DFT results

We ran PBE on SrSnSe2 [Imma] and found that its volumetric mass density is 5.065 g/cc, its average nearest-neighbor distance is 3.090 Å, its unit-cell edge length a is 8.769 Å, its lattice parameter b is 12.41 Å and its lattice constant c is 8.780 Å.
We ran revPBE on ordered Mg0.25Cd0.75Se [Amm2] (+1.5% [100] uniaxial strain) and found that its volume is 30 Å³/atom.
We ran GFN1-xTB (tight binding) on ordered Ge0.2Si0.8C [R3m] ((0001) in-plane biaxial strain of -1.5%) and found that its hole effective mass (harmonic mean over directions) is 0.884 m0, its E_strain is 7.910 meV/atom and its mean in-plane stress σ∥ (positive = tensile) is -7.519 GPa.
When Hg2 Mg2 S3 Se1 [P3m1] is calculated with PBE, the volumetric mass density is 5.010 g/cc, the average nearest-neighbor distance is 2.527 Å, the unit-cell edge length a is 4.191 Å, the lattice constant c is 27.23 Å and the average of the 4 shortest interatomic distances from the Mg site is 2.522 Å.
When Ge2 N4 Si1 [I-42d] is calculated with PBEsol (remark: doubtful), the hole effective mass (harmonic mean over directions) is 1.421 m0.
When Mo2Se3Te [P3m1] (+2.4% biaxial strain in the (0001) plane) is calculated with PBE+D3(BJ), the volume is 22 Å³/atom.
When α-MoSi2 [I4/mmm] (-0.8% [110] uniaxial strain) is calculated with PBEsol, the near-Fermi-level density of states (DOS, window half-width ≈ 0.2 eV) is 0.086 states/eV per atom, the E_strain is 1.222 meV/atom and the axial stress under uniaxial loading (tensile positive) is -3.735 GPa.
When Na2Au2TeSe [Amm2] is calculated with vdW-DF, the formation energy from the elements is -0.5 eV/atom.
When Co2 W1 [I4/mmm] is calculated with r²SCAN, the near-Fermi-level density of states (DOS, window half-width ≈ 0.2 eV) is 0.726 states/eV per atom, the mean Fermi speed is 2.764 10⁵ m/s, the spin polarisation near the Fermi level is -50.65 % and the highest spin magnetic moment among all atomic sites is 1.241 μB.
We ran r²SCAN on Ca1 Ge1 O2 Sn1 Sr5 [Amm2] and found that its volume is 26 Å³/atom.
We ran revTPSS on Nb1 O4 V1 [Cmmm] and found that its computed bandgap is 0.0 eV.
When Co1 O6 Sr2 Te1 [I4/m] is calculated with PBEsol, the volumetric mass density is 6.138 g/cc, the average nearest-neighbor distance is 2.087 Å, the unit-cell edge length a is 5.554 Å, the lattice constant c is 8.029 Å and the average of the 4 shortest interatomic distances from the Co site is 2.041 Å.
We ran PBEsol on spinel CoCr2O4 ((001) in-plane biaxial strain of -1.6%) and found that its highest spin magnetic moment among all atomic sites is 2.721 μB, its E_strain is 4.070 meV/atom and its mean in-plane stress σ∥ (positive = tensile) is -3.764 GPa.
We ran PBE+D3(BJ) on beta-BiI (biaxially strained by +4.5% in the (001) plane, cell otherwise fixed) (remark: doubtful) and found that its hole effective mass (harmonic mean over directions) is 0.690 m0.
We ran PBEsol on RuVO4 [Cmmm] (+1% biaxial strain in the (001) plane, other dimensions held) and found that its near-Fermi-level density of states (DOS, window half-width ≈ 0.2 eV) is 0.575 states/eV per atom, its E_strain is 3.684 meV/atom and its mean in-plane stress σ∥ (positive = tensile) is 6.196 GPa.
We ran PBEsol on Au3 In5 Sb1 Sn3 [Amm2] ((001) in-plane biaxial strain of +0.75%) and found that its near-Fermi-level density of states (DOS, window half-width ≈ 0.4 eV) is 0.431 states/eV per atom, its E_strain is 0.551 meV/atom and its mean in-plane stress σ∥ (positive = tensile) is 0.489 GPa.
When NiO [P4/nmm] is calculated with rev-vdW-DF2, the softest optical mode frequency at q = 0 (negative if unstable) is 170.1 cm⁻¹.
When Ru3Pt [Pmm2] is calculated with LDA (remark: doubtful: it includes the strain energy of another functional's geometry), the formation energy from the elements is 0.1 eV/atom.
We ran PET-OMat-S (machine-learned potential) on AlMoN2 [P-3m1] and found that its volume is 9 Å³/atom.
When Pb4 Se5 Sn1 [I4/mmm] is calculated with HSE03 (remark: doubtful: the gap is so narrow that the bands may be crossed or inverted), the computed bandgap is 0.1 eV.
When ordered Hf0.75Zr0.25O2 [P1] is calculated with PBE, the hole effective mass (harmonic mean over directions) is 2.286 m0.
We ran LAK on ordered HgS0.5Se0.5 [Cc] (remark: doubtful: it includes the strain energy of another functional's geometry) and found that its energy relative to the Pmc21 ordering is 2.108 meV/atom.
When CsCl-type PdMn is calculated with r²SCAN (remark: not the ground state), the volume is 15 Å³/atom. In experiments on PdMn (Pm-3m), the volume is 15.63 Å³/atom (diffraction).
We ran MACE-MPA-0 (machine-learned potential) on C4 Ge1 Pb5 [R3m] (pressurized to 2 GPa) and found that its volume is 20 Å³/atom.
We ran PBEsol on HfNbNi2 [P4/mmm] (at 3 GPa) and found that its volume is 14 Å³/atom.
When Al1 B1 P1 Sb1 [P3m1] is calculated with PBE, the hole effective mass (harmonic mean over directions) is 0.265 m0.
We ran PBE on InVO4 [Cmmm] and found that its hole effective mass (harmonic mean over directions) is 2.066 m0.
When Cu1 K5 Sb2 [R-3m] ((0001) in-plane biaxial strain of -2.4%) is calculated with PBEsol, the volume is 33 Å³/atom.
We ran HSE06@PBE on vacancy-ordered double perovskite Cs2PbCl6 [Fm-3m] and found that its computed min. direct gap is 2.546 eV.
When Co3 Fe1 [Pmm2] is calculated with LDA, the net magnetic moment μ is 1.7 μB per atom.
We ran LDA on a two-dimensional structure of Mo1 S2 (cell parameters taken from MoSe2) and found that its softest optical mode frequency at q = 0 (negative if unstable) is 276.5 cm⁻¹.
We ran RPBE on ordered Sn0.3Ge0.1Si0.6 [R3m] (remark: doubtful: it includes the strain energy of another functional's geometry) and found that its formation energy from the elements is 0.2 eV/atom.